## TaPt$_2$ (Immm)
HSE06 results
average volume per atom: 15.7 Å^3/atom
observed: TaPt2 (Cmcm): volume 15.90 Å³/atom (diffraction)

## CaLa$_2$Ga$_3$ (P4/mmm)
sX-LDA results
DOS near E$_F$ (about ±0.2 eV): 0.693 states/eV per atom

## InGa$_2$N$_2$As (P3m1)
HSE06 results
single-crystal elastic constant C33: 242.7 GPa
single-crystal elastic constant C44: 40.57 GPa
Poisson's ratio from the Hill-averaged bulk and shear moduli: 0.309
Vickers hardness (empirical model): 7.614 GPa
isotropic aggregate V$_P$: 5.466 km/s
speed of sound (shear waves, polycrystal): 2.876 km/s

## zinc-blende MgSe
G0W0+BSE results
index of refraction at 589 nm (excitons included): 2.224
observed: MgSe (rock salt, Fm-3m): refractive index 2.44 (at 589 nm)

## β-InCl (Cmcm)
AFQMC results
E$_{coh}$: 2.986 eV atom⁻¹
observed: InCl (P213): cohesive energy 2.95 eV per atom

## SnGe$_5$ (Imm2), +1.5% (010) biaxial strain
GFN1-xTB (tight binding) results
lowest ω$_{opt}$(Γ) (< 0 if imaginary): 53.91 cm-1

## ZnHg$_4$Se$_2$Te$_3$ (I$\bar{4}$m2), using the CdHg$_4$Se$_2$Te$_3$ cell parameters
PET-MAD-S 1.6 (machine-learned potential) results
lowest ω$_{opt}$(Γ) (< 0 if imaginary): 22.41 cm-1

## Ag3Ga (Pm-3m)
PBEsol results
electron-phonon mass enhancement parameter λ: 0.461
electron MFP at room temperature: 10.88 nm

## Cd2SnSiBi4 (I-42m)
PBEsol results
lowest ω$_{opt}$(Γ) (< 0 if imaginary): 10.71 cm-1

## NaAlVO$_4$ (I$\bar{4}$)
PBEsol results
average volume per atom: 14.6 Å^3/atom

## Ca2LaO3 (P-3m1)
HSE06 results
formation energy from the elements: -2.89 eV atom⁻¹

## Ir$_2$AgAuSn$_8$ (I4/mmm), +4.5% [001]/[100] shear strain
rMS-RPBEl results
DOS near E$_F$ (about ±0.4 eV): 0.413 states/eV per atom

## L12 Al3Y (Pm-3m)
rev-vdW-DF2 results
remark: without LO-TO splitting
maximum zone-center phonon frequency (no LO-TO splitting): 292 cm-1

## LaIrZn (P$\bar{6}$m2), uniaxial strain ∥ [1$\bar{1}$00]: +0.8%
PBEsol results
remark: without LO-TO splitting
maximum zone-center phonon frequency (no LO-TO splitting): 224 cm-1

## Ti3Pt3Ge2C (I-4m2)
HSE06 results
formation energy from the elements: -0.51 eV atom⁻¹

## Ba3ZrTi2O9 (P-3m1)
HSE06 results
average volume per atom: 13.2 Å^3/atom

## PbO$_2$ (Pnma)
vdW-DF-cx results
remark: doubtful: it includes the strain energy of another functional's geometry
formation energy from the elements: -0.99 eV atom⁻¹
observed: PbO2 (plattnerite, P42/mnm): formation enthalpy -0.9584 eV/atom (298.15 K)

## BaPtH4 (Immm)
LDA results
formation energy from the elements: -0.66 eV atom⁻¹

## YGe$_3$ (Cmcm), +0.8% (010) biaxial strain
PBEsol results
distance from Y to its farthest first-shell neighbor: 3.213 Å
ε$_{zz}$ (z normal to the (010) plane): -0.526 %

## AlB2N3 (Cm), at 16 GPa
rev-vdW-DF2 results
average volume per atom: 8.0 Å^3/atom

## Ag$_3$Au$_3$TaNbS$_8$ (C222)
r2SCAN results
electron effective mass m*: 0.37 m_0

## Sr$_3$CaGa$_2$ (P4/mmm)
r2SCAN results
(ρλ)_c: 22.90 10⁻¹⁶ Ω m²

## BaZrF$_6$ (Cmme), +3% (001) biaxial strain
PET-OMat-S (machine-learned potential) results
average volume per atom: 16.0 Å^3/atom
observed: unstrained BaZrF6 (Cmme): volume 15.02 Å³/atom (293 K, diffraction)

## LaPtAsO$_6$ (P312)
PBEsol results
bulk modulus B$_0$: 162 GPa